DFT results

Crystal, Symmetry, Case, Functional, Remark, Result, measured
SnPtSe, "Pca21, no. 29", -, CAM-B3LYP, -, calculated minimum direct energy gap 3.052 eV, -
half-Heusler SnRhNb, -, -, HSE06, -, calculated minimum direct energy gap 1.553 eV, -
AlInN2, "P3m1, no. 156", +0.5% uniaxial strain along [0001], HSE06@PBE, -, calculated minimum direct energy gap 2.008 eV, "Al0.5In0.5N (alloy, wurtzite, P63mc): optical gap = 2.56 eV (film, sputtered on sapphire, degenerate n-type 10^20-10^21 cm-3, Burstein-Moss shifted)"
Zn2HgPI3, Pm, on the lattice of Zn2HgAsI3, r2SCAN0, -, calculated minimum direct energy gap 3.420 eV, -
Tl2CuAgS4, "I-42m, no. 121", -, TPSSh, -, calculated minimum direct energy gap 0.170 eV, -
Ge3SeTe2, "P3m1, no. 156", "+2.4% biaxial strain in the (0001) plane, other dimensions held", LDA, -, calculated minimum direct energy gap 0.554 eV, -
KRbP2F8, "C2, no. 5", on the lattice of RbKAs2F8, HSE06, -, calculated minimum direct energy gap 6.410 eV, -
LaFBr2, "P63/mmc, no. 194", +0.75% uniaxial strain along [11-20], HSE06+D3, doubtful: the cell may not be fully relaxed, calculated minimum direct energy gap 5.097 eV, -
Sn2HfO6, "P-31m, no. 162", +2.4% uniaxial strain along [0001], HSE06, -, calculated minimum direct energy gap 4.931 eV; E_strain 3.626 meV/atom; applied uniaxial stress (σ > 0 for tension) 4.072 GPa, -
wurtzite magnesium telluride, -, -1% uniaxial strain along [11-20], LDA, -, calculated minimum direct energy gap 2.410 eV, "unstrained MgTe (β, wurtzite, P63mc): band gap = 3.49 eV (direct)"
GaInS2, "R3m, no. 160", -, HLE17, -, calculated minimum direct energy gap 1.561 eV, -
SrK2GeCl6, "R3, no. 146", -, DD-r2SCANH, -, calculated minimum direct energy gap 6.513 eV, -
Ag3SiF7, Cm, -, DD-r2SCANH+SOC, -, calculated minimum direct energy gap 5.224 eV, -
SrBa4O5, "I4/m, no. 87", +1.12% shear strain between [110] and [001], r2SCAN+D4, -, calculated minimum direct energy gap 2.510 eV, -
Mg3BN3 (magnesium boron nitride), "P4/mmm, no. 123", "+2% biaxial strain in the (001) plane, other dimensions held", HSE06, -, calculated minimum direct energy gap 1.373 eV, -
In4SnS7, "P-3m1, no. 164", on the lattice of SnIn4Se7, HSE06, -, calculated minimum direct energy gap 1.429 eV, -
B4P3Sb, "P3m1, no. 156", +1% uniaxial strain along [1-100], r2SCAN, doubtful: the gap is so narrow that the bands may be crossed or inverted, calculated minimum direct energy gap 1.254 eV, -
IrRbTe2, "P63/mmc, no. 194", -, DSH, -, calculated minimum direct energy gap 1.668 eV, -
SnBaS2, "Pm, no. 6", -, HSE06, -, calculated minimum direct energy gap 1.323 eV, "SnBaS2 (monoclinic, P21/c): band gap = 2.4 eV"
GaAl2N3, Cc, -, MS1, -, calculated minimum direct energy gap 3.671 eV, "GaAl2N3 (alloy, P63mc): band gap = 4.87 eV (film, optical transmittance and reflectance)"
BiZnSr2As, "Cmc21, no. 36", -, HSE06, -, calculated minimum direct energy gap 0.835 eV, -
Sb4S5, P21, -, DD-RSH-CAM, -, calculated minimum direct energy gap 2.414 eV, -
AgHg2BSe4, I-4, -1.6% biaxial strain in the (001) plane, HSE06, -, calculated minimum direct energy gap 0.711 eV; E_strain 2.657 meV/atom; avg. in-plane stress (+ = tension) -1.125 GPa, -
GaB4As3PSb, P1, -, HSE06, -, calculated minimum direct energy gap 2.369 eV, -
In3PS3, Cm, on the lattice of In3AsS3, HSE06, -, calculated minimum direct energy gap 1.422 eV, -
GaSc3Ca2Te8, "Pm, no. 6", -, rSCAN, -, calculated minimum direct energy gap 1.015 eV, -
AlKSi, "P-6m2, no. 187", -, LDA, -, calculated minimum direct energy gap 0.694 eV, -
Zn3MgTe4, "Pmm2, no. 25", -, DD-PBE0, -, calculated minimum direct energy gap 2.282 eV, "Zn3MgTe4 (alloy, F-43m): band gap = 2.4 eV (UV-vis-NIR transmittance)"
LaKTe2, "R-3m, no. 166", -, LDA, -, calculated minimum direct energy gap 2.010 eV, -
MoLuN3, "Cmcm, no. 63", on the lattice of BiMoN3, r2SCAN, -, calculated minimum direct energy gap 1.245 eV, -
Ga5InAs6, "P3m1, no. 156", -, r2SCAN+SOC, -, calculated minimum direct energy gap 0.360 eV, -
GaSc3N4, "I4/mmm, no. 139", -, r2SCANh, -, calculated minimum direct energy gap 1.588 eV, -